PBE predicts that TiCo2Al2 (space group I4/mmm) (-1% biaxial strain in the (001) plane) has an a of 2.762 Å, a unit-cell edge length c of 17.48 Å, a volumetric mass density of 5.470 g cm⁻³, an average nearest-neighbour interatomic distance of 2.525 Å, a d_min(Co–first shell) of 2.424 Å and a largest Co–ligand distance in the first coordination shell of 3.006 Å.

Experimentally, CsCdF3 (Pm-3m) has a = 4.467 Å (cubic perovskite, 300 K, synchrotron powder x-ray diffraction) and a density of 5.639 g/cm³ (perovskite (cubic), 298 K, X-ray). PBE gives cubic perovskite cesium cadmium fluoride an a of 4.559 Å, a volumetric mass density of 5.299 g cm⁻³ and an average nearest-neighbour interatomic distance of 2.468 Å.